Q: What does r2SCAN0 give for BiMn2O5 (bismuth manganese oxide) [Pbam]?
A: The μ_spin(Mn) is 3.32 μB.

Task: estimate the BEEF-vdW result for C14 Mn2Sc.
Answer: μ_spin(Mn) 2.05 μB

Q: What does BLYP give for manganese bismuth telluride [R-3m] (remark: it relaxed far from the starting structure)?
A: The μ_spin(Mn) is 4.31 μB.
When Bi2MnTe4 (R-3m) is measured, the ordered moment is 4.04 μB (for Mn, 10 K, neutron powder diffraction).

Task: estimate the HSEsol result for Cu2MnIn [Fm-3m].
Answer: μ_spin(Mn) 4.27 μB